{"compound": "AlInLi2Se4", "space_group": "I-42m", "system": "point defect Pb_In, 1 in 4", "method": "DFT (r2SCAN)", "cell parameter a [Å]": 5.738, "lattice parameter c [Å]": 12.06, "average bond length at the dopant site (4 nearest neighbors) [Å]": 2.790, "change in average atomic volume [%]": 1.546}
{"compound": "Ni3Pd3Co2", "space_group": "Cm", "system": "point defect Pt_Pd (next to 2 Co, 5 Ni and 5 Pd), 1 in 9", "method": "DFT (r2SCAN)", "cell parameter a [Å]": 10.95, "b-axis length [Å]": 2.655, "lattice parameter c [Å]": 8.716, "average bond length at the dopant site (12 nearest neighbors) [Å]": 2.660, "change in average atomic volume [%]": 0.313}
{"compound": "Al2SrSe4", "space_group": "Cccm", "method": "DFT (r2SCAN)", "cell parameter a [Å]": 6.222, "b-axis length [Å]": 11.03, "lattice parameter c [Å]": 11.06, "measured": "a = 6.27 Å (crystal structure determination, on the paper's own axes)"}
{"compound": "YIrSi3", "space_group": "I4mm", "method": "DFT (r2SCAN)", "cell parameter a [Å]": 4.174, "lattice parameter c [Å]": 9.783}
{"compound": "pyrite-type PdN2", "space_group": "Pa-3", "system": "H substituting for N, 1 in 32", "method": "DFT (r2SCAN)", "cell parameter a [Å]": 5.001, "avg. dopant–NN distance [Å]": 1.036}
{"compound": "NaCl-type SnSe", "system": "point defect Co_Sn, 6.25% Co", "method": "DFT (PBEsol)", "cell parameter a [Å]": 5.903, "average bond length at the dopant site (6 nearest neighbors) [Å]": 2.698, "change in average atomic volume [%]": -2.138}
{"compound": "NiCo5S8", "space_group": "F-43m", "system": "point defect Cu_Ni, 1 in 4", "method": "DFT (r2SCAN)", "cell parameter a [Å]": 9.297, "average bond length at the dopant site (4 nearest neighbors) [Å]": 2.223, "change in average atomic volume [%]": 0.442}
{"compound": "Hf3ZrO", "space_group": "R-3m", "system": "Sn substituting for Zr, 1 in 7", "method": "DFT (r2SCAN)", "cell parameter a [Å]": 6.369, "lattice parameter c [Å]": 7.815, "average bond length at the dopant site (12 nearest neighbors) [Å]": 3.187, "change in average atomic volume [%]": -0.147}
{"compound": "W3NbS2Se6", "space_group": "Imm2", "method": "r2SCAN+D3(BJ)", "cell parameter a [Å]": 3.306, "b-axis length [Å]": 25.55, "lattice parameter c [Å]": 5.732}
{"compound": "ScSe2", "system": "Ti substituting for Sc in a sheet, 1 in 12", "method": "hybrid DFT (HSE06)", "cell parameter a [Å]": 3.853, "b-axis length [Å]": 7.051, "out-of-plane distance between the outermost atoms [Å]": 3.411, "average bond length at the dopant site (6 nearest neighbors) [Å]": 2.574, "per-atom area change ΔA/A0 [%]": -1.180}
{"compound": "Fe3Pt2Pd3", "space_group": "P-4m2", "system": "Zn substituting for Pt (next to 4 Fe and 8 Pd), 12.5% Zn", "method": "DFT (PBEsol)", "cell parameter a [Å]": 3.782, "lattice parameter c [Å]": 7.633, "average bond length at the dopant site (12 nearest neighbors) [Å]": 2.685, "change in average atomic volume [%]": -0.423}
{"compound": "Cs4AsI", "space_group": "R-3m", "system": "point defect Ge_As, 1 in 4", "method": "DFT (r2SCAN)", "cell parameter a [Å]": 6.401, "average bond length at the dopant site (8 nearest neighbors) [Å]": 3.780, "change in average atomic volume [%]": 1.450}